First-principles data

When 3R-WS2 (space group R3m) (at 1.5 GPa) is calculated with r2SCAN+D3(BJ), the frequency of the lowest Γ-point optical mode (negative values denote imaginary frequencies) is 303.4 cm⁻¹, the average lattice thermal conductivity at 300 K is 133.6 W m⁻¹ K⁻¹, the lattice thermal conductivity perpendicular to the c axis at 300 K is 197.1 W m⁻¹ K⁻¹, the c-axis lattice thermal conductivity at 300 K is 6.460 W m⁻¹ K⁻¹ and the mean phonon thermal conductivity κ$_{ph}$ at 300 K, excluding phonon-isotope scattering is 187.3 W m⁻¹ K⁻¹. When WS2 (P63/mmc) at ambient pressure is measured, the thermal conductivity is 53 W/(m K) (bilayer), the thermal conductivity is 124 W/(m K) (in the basal plane, 295 K) and the thermal conductivity is 2.9 W/(m K) (along c, 295 K, frequency-domain thermoreflectance).
When orthorhombic Pb$_4$SnS$_3$Se$_2$ (space group No. 44) is calculated with r²SCAN (remark: without LO-TO splitting), the highest-frequency Γ mode without LO–TO splitting is 223 cm⁻¹.
We ran GGA-PBEsol on MgAg2SnS4 (space group P-42m) (-1% biaxial strain in the (001) plane) (remark: without LO-TO splitting) and found that its highest-frequency Γ mode without LO–TO splitting is 348 cm⁻¹.
We ran SevenNet-0 (machine-learned potential) on monoclinic YTl$_2$BiSe$_2$S$_2$ (space group No. 10) and found that its G$_{VRH}$ is 15.34 GPa, its E$_{VRH}$ is 40.58 GPa, its Γ-point frequency of the computational cell's topmost phonon branch is 224.3 cm⁻¹, its ΔH$_{mix}$ relative to YTl$_2$BiS$_4$ (P2/m) and YTl$_2$BiSe$_4$ (P2/m) is -1.727 meV per atom, its VRH Poisson's ratio is 0.323 and its longitudinal sound velocity v$_l$ (polycrystalline) is 2.956 km/s.